First-principles data

Sn3Ga (space group Pm-3m) (on the lattice of Cu3Ga) was studied in r2SCAN meta-GGA, where its incompressibility equals 808 GPa. LaNi2O4 (space group I4_1/a) was studied in r2SCAN meta-GGA, where its incompressibility equals 169 GPa. ordered Cd0.6Hg0.4S (space group Imm2) was studied in BEEF-vdW, where its incompressibility equals 48 GPa. Within PET-MAD-S 1.6 (machine-learned potential), YB12 (space group Fm-3m) is found to have an incompressibility of 204 GPa. AuAg4Zn4 (space group I4/mmm) was studied in DFT (PBEsol), where its incompressibility equals 119 GPa. Within PET-OMat-S (machine-learned potential), Pt8GaGe2 (space group Immm) is found to have an incompressibility of 186 GPa. CaAg6Ge2 (space group P4/mmm) (using the CaAg6Sn2 cell parameters) was studied in MACE-MPA-0 (machine-learned potential), where its incompressibility equals 35 GPa. Within DFT-LDA, CdO (space group Fm-3m) is found to have an incompressibility of 165 GPa. Experiment gives it a bulk modulus of 150 GPa (powder, high-pressure X-ray diffraction). ordered AlSb0.8As0.2 (space group R-3m) was studied in DFT (PBEsol), where its incompressibility equals 71 GPa. Within SevenNet-0 (machine-learned potential), PdAuSn6 (space group R-3) is found to have an incompressibility of 56 GPa. Within AM05, SrPtBr6 (space group R-3) is found to have an incompressibility of 29 GPa. V5ReRu4 (space group P4/mmm) was studied in DFT (PBEsol), where its incompressibility equals 280 GPa.